Computed values

## Eu2O2Se (P-3m1), -2% [11-20] uniaxial strain
r²SCAN results
lowest zone-centre optic mode frequency (negative when imaginary): 98.04 cm^-1

## Mg5ZnS2Te4 (P3m1), (0001) plane strained biaxially by -1.2%
HSE06 results
remark: without LO-TO splitting
ω_max(Γ): 377 cm^-1

## MnAu2Ga (Fm-3m), -1.2% [110] uniaxial strain
PBEsol+DMFT results
maximum long-time d-shell magnetic moment in the paramagnetic phase: 3.792 Bohr magnetons
max. d-shell μ_inst: 3.887 Bohr magnetons

## BaSi2 (P6/mmm)
r²SCAN results
atomic volume: 25 A^3/atom
expt.: volume 26.87 Å³/atom (diffraction)

## MgTe (F-43m), -3.6% uniaxial strain along [001]
LDA results
strain energy: 2.475 meV atom⁻¹
applied uniaxial stress (σ > 0 for tension): -0.631 GPa

## HfPt2S2Se4 (C2/m)
HSE06+D3(BJ) results
atomic volume: 21 A^3/atom

## Ca2Au3Si (R-3m)
PBEsol results
atomic volume: 20 A^3/atom

## Zr2Te (P63/mmc), in the unit cell of Zr2Se
PBEsol results
remark: without LO-TO splitting
ω_max(Γ): 293 cm^-1

## CeHg (Pm-3m)
HSE06 results
calculated band gap E_g: 0.0 eV

## SnGe3S2Se2 (R3m)
HSE12s results
remark: doubtful: it relaxed to a cell whose proportions differ from the given one's by over 8%
calculated minimum direct band gap: 0.603 eV

## TaVSn (Imma)
MACE-MPA-0 (machine-learned potential) results
G_VRH: 69.10 GPa
polycrystalline Young's modulus (Hill): 183.5 GPa
ν (Hill average): 0.328
isotropic aggregate V_P: 4.969 km/s
transverse acoustic velocity v_T in polycrystalline form: 2.513 km/s
Θ_D (elastic): 321.6 K

## SnZr3SSe7 (P3m1)
r²SCAN+D3(BJ) results
remark: doubtful: two programs disagree under rVV10
hole effective mass m_h* harmonically averaged over directions: 0.313 m_e

## AuSn (P6/mmm)
r²SCAN results
remark: without LO-TO splitting
ω_max(Γ): 139 cm^-1

## Br2ICl (C2/m), (001) plane strained biaxially by -3%
HSE06+D3 results
calculated minimum direct band gap: 2.255 eV
strain energy: 3.052 meV atom⁻¹
direction-averaged in-plane stress σ_ip (positive for tension): -0.443 GPa

## ordered Ba0.5Ca0.5AgAs0.25P0.75 (Cm)
HISS+SOC results
hole effective mass m_h* harmonically averaged over directions: 0.140 m_e
ΔH_mix relative to BaCaAg2As2 (P-3m1) and BaCaAg2P2 (P-3m1): 2.260 meV atom⁻¹

## CaHgZn2Te4 (I-4)
r²SCAN results
lowest zone-centre optic mode frequency (negative when imaginary): 30.87 cm^-1
average κ_L at 300 K: 0.789 W/m-K
lattice thermal conductivity κ_⊥ (normal to c) at 300 K: 0.850 W/m-K
c-axis lattice thermal conductivity at 300 K: 0.667 W/m-K
average lattice thermal conductivity of the isotopically pure crystal at 300 K: 0.793 W/m-K

## Sr2Ca2Ru4SiGe3 (I4mm), +2.4% biaxial strain in the (001) plane
r²SCAN+SOC results
near-Fermi-level density of states (DOS, window half-width ≈ 0.4 eV): 0.363 states/eV per atom
strain energy: 13.26 meV atom⁻¹
direction-averaged in-plane stress σ_ip (positive for tension): 3.956 GPa

## MgLaZnIn (F-43m)
AM05 results
formation enthalpy: -0.3 eV atom⁻¹

## ordered LiGaS1.5Se0.5 (C2)
PET-OMat-S+D3(BJ) (machine-learned potential) results
formation enthalpy: -1.1 eV atom⁻¹

## AcKSe2 (R-3m)
PBEsol results
formation enthalpy: -1.8 eV atom⁻¹

## Y4LaAl5 (P4/mmm)
HSE06 results
formation enthalpy: -0.5 eV atom⁻¹

## Zr3Ge3Ta2C2 (Fmmm)
PBEsol results
bulk modulus K: 137 GPa

## LuScHf2Ge8 (Cm)
HSE06 results
formation enthalpy: -0.6 eV atom⁻¹

## InScGe2O7 (C2)
MACE-MPA-0+D3(BJ) (machine-learned potential) results
remark: without LO-TO splitting
ω_max(Γ): 913 cm^-1